First-principles data

Compound & Space group & Case & Functional & Volume [Å³/atom] & experiment \\
\hline
alpha-cristobalite silica & - & - & LDA & 13.9 & volume 14.35 Å³/atom (diffraction) \\
MgTaCo2 & P4/mmm & +0.8% biaxial strain in the (001) plane & PET-OMat-S (machine-learned potential) & 14.4 & - \\
Sn$_{3}$Pb$_{2}$Si$_{3}$ & #156 & - & WC & 30.7 & - \\
Ir$_{2}$ZnGa & #225 & - & LDA & 13.3 & - \\